{"compound": "rocksalt SrS", "system": "(001) surface plane, t_film = 9.0 Å", "method": "r2SCAN", "calculated energy band gap [eV]": 2.9, "experiment": "bulk SrS (Fm-3m): band gap = 4.1 eV (298 K)"}
{"compound": "AuCuSb2", "space_group": "P-3m1", "method": "r2SCAN", "density of states within about 0.2 eV of the Fermi energy [states/eV per atom]": 0.409, "average Fermi velocity [10⁵ m/s]": 8.213}
{"compound": "TaNbVN3", "space_group": "P3m1", "system": "neutral niobium antisite on the vanadium site, supercell size: 24 atoms, reference: pure elements", "method": "PBE", "remark": "doubtful: it includes the strain energy of another functional's geometry", "E_form [eV]": 0.2}
{"compound": "Sc3InN4", "space_group": "Pm-3m", "system": "neutral N vacancy (next to 6 Sc), 32-atom cell, from the pure elements", "method": "PBE", "remark": "doubtful: it includes the strain energy of another functional's geometry", "E_form [eV]": 4.0}
{"compound": "rocksalt InN", "method": "PW91", "average volume per atom [Å³ per atom]": 13, "experiment": "InN (P63mc): volume = 15.39 Å³/atom (diffraction)"}
{"compound": "corundum-type In2O3", "space_group": "R-3c", "system": "(0001) surface plane, t_film = 7.4 Å", "method": "PBEsol", "calculated energy band gap [eV]": 1.5, "experiment": "bulk In2O3 (corundum (α), R-3c): optical gap = 3.7 eV"}
{"compound": "PdSi", "space_group": "P213", "system": "tin-for-silicon substitution, 1/16 substitution", "method": "revTPSS", "density of states within about 0.4 eV of the Fermi energy [states/eV per atom]": 0.378}
{"compound": "KAlF4", "space_group": "I-4m2", "system": "(100) surface plane, t_film = 7.3 Å", "method": "r²SCAN+rVV10", "E_vac − E_VBM [eV]": 9.6}
{"compound": "MoW3Ge4Si4", "space_group": "I4mm", "method": "PBE", "density of states within about 0.4 eV of the Fermi energy [states/eV per atom]": 0.187}
{"compound": "alpha-Ge3N4", "system": "indium-for-germanium substitution (site 2 of 2), 1/12 substitution", "method": "LDA", "remark": "doubtful: the moment doesn't fit the electron count, so bands are partly filled on this k-mesh", "net spin magnetisation per cell [μ_B]": 0.525, "maximum spin magnetic moment on a single atom [μ_B]": 0.131}
{"compound": "TiTaCo3Al3", "space_group": "P-4m2", "system": "neutral aluminum antisite on the titanium site, supercell size: 32 atoms, reference: pure elements", "method": "PBEsol", "E_form [eV]": 0.0}
{"compound": "GaAl5N6", "space_group": "P31m", "system": "neutral nitrogen monovacancy (site 2 of 3), supercell of 36 atoms", "method": "r²SCAN+D3(BJ)", "net spin magnetisation per cell [μ_B]": 1, "maximum spin magnetic moment on a single atom [μ_B]": 0.204}
{"compound": "Co2NiSi6", "space_group": "I4/mmm", "system": "(100) surface plane, t_film = 7.5 Å", "method": "PBEsol", "remark": "doubtful: the cell's symmetry or starting geometry may have kept it from a lower structure", "mean nearest-neighbour distance [angstrom]": 2.292, "height difference between the highest and lowest nuclei in the film [angstrom]": 5.924, "minimum interatomic distance [angstrom]": 2.247}
{"compound": "Sr3Zn6As2PSb3", "space_group": "P31m", "method": "PBEsol", "density of states within about 0.4 eV of the Fermi energy [states/eV per atom]": 0.065, "formation energy referenced to the P3m1 phases of SrZn2AsSb and SrZn2PSb [meV atom⁻¹]": -0.441}
{"compound": "K2PtC2", "space_group": "P-3m1", "system": "(11-20) surface plane, t_film = 5.1 Å", "method": "PBEsol", "conduction band minimum below the vacuum level [eV]": 0.6}
{"compound": "TaSbO4F2", "space_group": "I-42m", "method": "PBEsol", "calculated energy band gap [eV]": 1.9}
{"compound": "Ta3NbN4O4", "space_group": "Cm", "system": "carbon-for-nitrogen substitution (next to 1 Nb and 1 Ta), x_C = 25%", "method": "SCAN", "net spin magnetisation per cell [μ_B]": 1, "maximum spin magnetic moment on a single atom [μ_B]": 0.330}
{"compound": "Mo3CrN4", "space_group": "P-6m2", "system": "(11-20) surface plane, t_film = 4.2 Å", "method": "r2SCAN", "remark": "doubtful", "E_vac − E_F [eV]": 4.1}
{"compound": "NiAl7", "space_group": "C2/m", "system": "neutral H interstitial, 32-atom cell, from the pure elements", "method": "r2SCAN", "remark": "doubtful: it includes the strain energy of another functional's geometry", "E_form [eV]": 0.7}
{"compound": "BiTaSe4", "space_group": "Cm", "method": "PBE+D3(BJ)", "mean interlayer distance [angstrom]": 6.123}
{"compound": "CuSnO2", "space_group": "P4mm", "system": "two-dimensional structure, 2-layer slab", "method": "LDA+U", "remark": "doubtful", "density of states within about 0.2 eV of the Fermi energy [states/eV per atom]": 0.391}
{"compound": "SnPtSe4", "space_group": "C2/c", "system": "two-dimensional structure, layer count 1", "method": "optB88-vdW", "formation enthalpy [eV/atom]": -0.3}
{"compound": "IrNiGeSi", "space_group": "Pmc21", "method": "rev-vdW-DF2", "calculated energy band gap [eV]": 0.0}
{"compound": "rutile-type MgH2", "system": "(100) surface plane, t_film = 20.1 Å", "method": "r²SCAN+D3(BJ)-ATM", "E_vac − E_VBM [eV]": 6.4}